DFT results

Heusler LiNi₂Sn by GGA-PBEsol => mean atomic volume 13 Å3/atom [expt.: volume = 13.25 Å³/atom (diffraction)]
hexagonal HfNb₂C (P6₃/mmc) by GGA-PBEsol => mean atomic volume 16 Å3/atom
orthorhombic MoWSi₄ (Cmmm) by GGA-PBEsol => mean atomic volume 13 Å3/atom
B2 MgAg by r²SCAN => mean atomic volume 18 Å3/atom [expt.: volume = 17.64 Å³/atom (diffraction)]
cubic trilithium antimonide (Fm3̄m), at a pressure of 3 GPa by PET-OMAD-S (machine-learned potential) => mean atomic volume 16 Å3/atom [expt.: Li3Sb (Fm-3m) at ambient pressure: volume = 17.64 Å³/atom (diffraction)]
K3IO (Pm-3m) by PBE+D3(BJ) => mean atomic volume 29 Å3/atom [expt.: volume = 29.49 Å³/atom (diffraction)]
hexagonal HfNbN₂ (P6̄m2) by GGA-PBEsol => mean atomic volume 11 Å3/atom
tetragonal VRuN (P4/nmm) by DFT-LDA => mean atomic volume 10 Å3/atom